Simulation summary

## orthorhombic Mo2Se8TiV in Pmm2
r²SCAN+D3(BJ) results
volume per atom: 20.7 Å3/atom

## orthorhombic AlCuNb in Imma
HSE results
volume per atom: 14.6 Å3/atom

## Ba2HfGeO6 in P4/mmm
GGA-PBEsol results
volume per atom: 13.3 Å3/atom

## tetragonal Cd6LaSc in P4/mmm
WC results
volume per atom: 21.6 Å3/atom

## α-Cl6W
r²SCAN+D3(BJ) results
volume per atom: 25.3 Å3/atom
experiment: volume 25.50 Å³/atom (diffraction)

## BaTiSe3 in P3m1
LAK results
volume per atom: 28.3 Å3/atom

## Bi2GeO5 in Cmc21
MACE-MPA-0 (machine-learned potential) results
volume per atom: 15.2 Å3/atom
experiment: volume 14.46 Å³/atom (diffraction)

## triclinic Br2I2Li2Zn in P1, uniaxial strain ε = +2% along [010]
HSE results
volume per atom: 32.1 Å3/atom

## monoclinic C3N2Ti6 in C2/m, biaxially strained by -3% in the (010) plane
GGA-PBEsol results
volume per atom: 10.1 Å3/atom

## monoclinic Ga4O8Ti in C2/m, under 6 GPa
GGA-PBEsol results
volume per atom: 10.8 Å3/atom

## monoclinic ordered Hf2.5Zr1.5PtCu in Cm
PET-MAD-S 1.6 (machine-learned potential) results
volume per atom: 19.2 Å3/atom

## tetragonal CoMo2 in I4/mcm
HSE results
volume per atom: 13.6 Å3/atom

## MgTlO6Cl in P312
SCAN results
volume per atom: 10.8 Å3/atom

## monoclinic SSeV in Pm, AFM stacking of FM (001) layers
rev-vdW-DF2 results
volume per atom: 18.1 Å3/atom

## orthorhombic GeMo in Pnma
PET-MAD-S 1.6 (machine-learned potential) results
volume per atom: 16.1 Å3/atom

## orthorhombic Au4In in Imma
r²SCAN results
volume per atom: 18.6 Å3/atom

## trigonal ordered In0.75Al0.25P0.5Sb0.5 in P3m1, biaxially strained by -1% in the (10-10) plane
LAK results
volume per atom: 29.8 Å3/atom

## Pt2In in P63/mmc, at 10 GPa
GGA-PBEsol results
volume per atom: 15.9 Å3/atom

## orthorhombic AlAsO4 in Cmcm
GGA-PBEsol results
volume per atom: 10.6 Å3/atom
experiment: AlAsO4 (P3121): volume 13.68 Å³/atom (diffraction)

## IrCoPbO6 in P-31m
r²SCAN results
remark: doubtful: the cell may not be fully relaxed
volume per atom: 11.5 Å3/atom

## Ca3Al2P4 in C2/c
rMS-RPBEl results
volume per atom: 23.0 Å3/atom

## orthorhombic Au2BaP4 in Fddd
PET-OMAD-S (machine-learned potential) results
volume per atom: 22.0 Å3/atom
experiment: volume 22.54 Å³/atom (293 K, diffraction)

## rhombohedral ordered Mg0.5Zn0.5Se in R3m, biaxially strained by +1.6% in the (10-10) plane
HSE results
volume per atom: 25.2 Å3/atom

## Zr5SSe9 in P3m1
r²SCAN+D3(BJ) results
volume per atom: 25.2 Å3/atom